DFT results

With vdW-DF-cx, we obtain for Hg2SeTe (R3m) (at 3 GPa) a volume of 30.7 Å3/atom. With DFT-PBEsol, we obtain for Pt2Cu3Al3 (P-6m2) a volume of 14.7 Å3/atom. Calculations on B1 indium nitride with LAK yield a volume of 13.0 Å3/atom. Measurements on InN (P63mc) find a volume of 15.39 Å³/atom (diffraction). Calculations on PtSi (F-43m) with rVV10 yield a volume of 20.5 Å3/atom. As measured, PtSi (Pnma) has a volume of 14.79 Å³/atom (diffraction). With DFT-PBEsol, we obtain for Cs3ZnCl5 (I4/mcm) a volume of 33.2 Å3/atom. Experimentally, it has a volume of 34.39 Å³/atom (292 K, diffraction). With DFT (LDA), we obtain for BaSb2 (P6/mmm) a volume of 34.0 Å3/atom. Measurements on BaSb2 (P21/m) find a volume of 35.13 Å³/atom (diffraction). With DFT-PBE, we obtain for SrCd2Sb2 (P-3m1) a volume of 31.4 Å3/atom. Measurements on it find a volume of 30.04 Å³/atom (diffraction). Calculations on ordered Sn0.5Si0.5O2 (Cmmm) with DFT-PBE yield a volume of 10.2 Å3/atom.